anticotunnite lithium oxide, -1% uniaxial strain along [010] / HISS / computed band gap: 8.71 eV; vs experiment: unstrained Li2O (Fm-3m): optical gap 6.6 eV (optical absorption)
VAu4 [Fmmm] / PBEsol+SOC / density of states within about 0.4 eV of the Fermi level: 0.687 states/eV per atom
potassium hexafluorotantalate [Fm-3m, No. 225] / SevenNet-l3i5 (machine-learned potential) / lowest optical phonon at the zone centre (negative if imaginary): -34.49 cm⁻¹
Ta2NbSe6H3 [Cm, No. 8] / r2SCAN+D3(BJ) / volume: 16.8 Å³ per atom
Sn2SiS2Se4 [P3m1, No. 156] / r2SCAN+D3(BJ) / density: 5.061 g/cm³ / mean distance to the nearest neighbour: 2.577 Å / lattice constant a: 3.651 Å / lattice constant c: 18.35 Å / mean distance from the Si site to its 6 nearest neighbours: 2.477 Å
Ti3CoIr2Al6 [Cmmm], at 5 GPa / r2SCAN / volume: 14.1 Å³ per atom
MgCd4Se5 [I-4m2, No. 119] / PBEsol (remark: doubtful) / static dielectric constant: 10.3
half-Heusler TaFeSb, +2.4% biaxial strain in the (111) plane / r2SCAN / computed band gap: 1.02 eV; vs experiment: unstrained TaFeSb (F-43m): band gap 0.53 eV (room-temperature FTIR reflectance)
Sr4SnSe5 [R-3m, No. 166] / WC (remark: doubtful: it includes the strain energy of another functional's geometry) / formation energy: -1.74 eV per atom
CsRb2AsF6 [R3], on the lattice of CsRb2SbF6 / SevenNet-0 (machine-learned potential) / lowest optical phonon at the zone centre (negative if imaginary): 46.24 cm⁻¹
Ga4PAsSb2 [R3m, No. 160] / SevenNet-l3i5 (machine-learned potential) / bulk modulus: 52 GPa
chalcostibite copper antimony disulfide [Pnma, No. 62], +3.6% uniaxial strain along [100] / PET-OMat-S (machine-learned potential) (remark: without LO-TO splitting) / highest zone-center phonon: 322 cm⁻¹; vs experiment: CuSbS2 (chalcostibite, Pnma): highest zone-centre phonon 335 cm⁻¹ (film, Raman)
KZrF5 [Immm, No. 71] / r2SCAN / volume: 20.2 Å³ per atom; vs experiment: KZrF5 (P-1): volume 13.64 Å³/atom (293 K, diffraction)
AlScIn2N4 [P2/m, No. 10] / PBEsol (remark: without LO-TO splitting) / highest zone-center phonon: 635 cm⁻¹
CuSeO3 [P-1], at 2 GPa / HSE03 (remark: not the ground state) / computed band gap: 2.73 eV; vs experiment: CuSeO3 (phase not stated) at ambient pressure: band gap 3.9 eV
Cu3Sn [I4/mmm, No. 139] / r2SCAN / phonon-limited resistivity at 300 K: 5.7 μΩ cm; vs experiment: Cu3Sn (Cmcm): resistivity 8.93 μΩ cm (polycrystal, 295 K, van der Pauw)
wurtzite cadmium sulfide, +3% uniaxial strain along [0001] / PBEsol on HSE06 bands+SOC / electron mobility at 300 K (mean over directions): 391.8 cm²/(V s) / electron mobility at 300 K (along the stress): 413.4 cm²/(V s) / electron mobility at 300 K (across the stress, on average): 381.0 cm²/(V s) / hole mobility at 300 K (mean over directions): 24.13 cm²/(V s) / hole mobility at 300 K (along the stress): 17.96 cm²/(V s) / hole mobility at 300 K (across the stress, on average): 27.22 cm²/(V s); vs experiment: unstrained CdS (P63mc): electron mobility 0.03 m²/(V s) (300 K, drift mobility, intrinsic); unstrained CdS (wurtzite, P63mc): hole mobility 50 cm²/(V s) (300 K)
CdBeZn2S4 [R3m, No. 160] / r2SCAN (remark: doubtful) / mean lattice thermal conductivity at 300 K: 6.645 W/(m K) / lattice thermal conductivity along the c axis at 300 K: 4.451 W/(m K) / mean lattice thermal conductivity at 300 K with a single isotope of each element: 6.939 W/(m K)
BaAu3Si [I4mm, No. 107] / SevenNet-l3i5 (machine-learned potential) / lowest optical phonon at the zone centre (negative if imaginary): 22.85 cm⁻¹
ScNbAl4 [F-43m, No. 216] / MACE-MPA-0 (machine-learned potential) (remark: without LO-TO splitting) / highest zone-center phonon: 481 cm⁻¹
CsKLiInCl6 [P3m1, No. 156] / PBEsol / volume: 27.3 Å³ per atom
Sn2PbO6 [Cm, No. 8] / HSE06 / electron effective mass: 0.24 electron masses
AgAu2PS4 [I-42m, No. 121] / PET-OMat-S+D3(BJ) (machine-learned potential) / lowest optical phonon at the zone centre (negative if imaginary): -36.51 cm⁻¹
Ti4MoWC4 [Pm, No. 6], +1.5% biaxial strain in the (001) plane, other dimensions held / HSE06 / density of states within about 0.2 eV of the Fermi level: 0.218 states/eV per atom / energy relative to the unstrained cell: 9.751 meV/atom / mean in-plane stress, positive in tension: 8.648 GPa